Calculated properties

crystal & space group & system & functional & remark & result & experimental value \\
\hline
gamma-TeO2 & P212121 & (010) surface, 7.7 Å film & HSE03 & - & calculated smallest direct gap 4.068 eV & bulk TeO2 (alpha-TeO2 (paratellurite), P41212): smallest direct gap 3.79 eV (powder, diffuse reflectance spectroscopy) \\
Be$_2$SeTe & P$\bar{4}$m2, No. 115 & - & GLLB-SC & - & mean electron mass 0.34 electron masses & - \\
GeSn & P6$_3$mc, No. 186 & neutral V$_\text{Ge}$, in the germanium-rich limit, using a cell of 36 atoms & GGA-PBEsol & - & defect formation energy 1.34 eV & - \\
BrCsI$_2$Pb perovskite & P4/mmm, No. 123 & - & LDA & - & calculated band gap 1.32 eV & - \\
tetragonal WSi2 & I4/mmm & - & GGA-PBE & doubtful: it includes the strain energy of another functional's geometry & energy of formation -0.33 eV per atom & formation enthalpy -22.4 kcal/mol (tetragonal) \\
GeHfScSi & Pmn2$_1$, No. 31 & - & GGA-PBEsol & - & calculated band gap 0.00 eV & - \\
GeO$_8$SnTi$_2$ & Immm, No. 71 & - & GGA-PBEsol & - & mean electronic relative permittivity 5.879; long-wavelength refractive index (mean over directions) 2.425 & - \\
1T-SnSe2 & P-3m1 & sheet, 1 layer & r2SCAN+D3(BJ) & - & electron affinity 5.21 eV & SnSe2 (P-3m1): electron affinity 5.18 eV (n-type) \\
Bi$_2$Sb$_2$SeTe$_5$ & - & neutral V$_\text{Te}$ (next to 2 Bi and 1 Sb) in a sheet, cell size N$_{atoms}$ = 20 & HSE & - & calculated widest gap near the Fermi level 0.556 eV; calculated gap between filled and empty levels 0.556 eV & - \\
As$_2$Li$_2$Mg$_3$Se & P4/mmm, No. 123 & P$_\text{Se}$, substitution level 1/4 & PET-OMAD-S (machine-learned potential) & - & substitution energy 1.40 eV & - \\
MgS$_2$Se$_2$Zn$_3$ & P3m1, No. 156 & neutral V$_\text{Se}$ (next to 3 Mg and 1 Zn), cell size N$_{atoms}$ = 32 & GGA-PBE & - & mean outward shift of the defect site's first shell of neighbours -0.203 Å; largest shift of a host atom 0.371 Å & - \\
C$_2$HfNb & P4/mmm, No. 123 & neutral V$_\text{Hf}$, cell size N$_{atoms}$ = 32 & GGA-PBEsol & - & density of states within about 0.4 eV of the Fermi level 0.284 states/eV per atom & - \\
Al$_4$AsP$_3$ & Amm2, No. 38 & Sn$_\text{Al}$ (next to 1 As and 3 P), substitution level 1/16 & LDA & - & lattice constant a 3.884 Å; lattice constant b 7.841 Å; lattice constant c 10.97 Å; mean distance from the doped site to its 4 nearest neighbours 2.545 Å; change in volume per atom 1.130 % & - \\
CuPt-ordered AlAs$_2$Ga & - & In$_\text{Al}$, substitution level 1/7 & PW91 & doubtful: it includes the strain energy of another functional's geometry & substitution energy 0.68 eV & - \\
AuIn$_2$Sb$_2$ & P2/c, No. 13 & (001) facet, 5.7-Å-thick slab & GGA-PBEsol & - & density of states within about 0.2 eV of the Fermi level 0.455 states/eV per atom & - \\
AlMg & P2/m, No. 10 & (001) facet, 15.1-Å-thick slab & GGA-PBE & - & density of states within about 0.2 eV of the Fermi level 0.382 states/eV per atom & - \\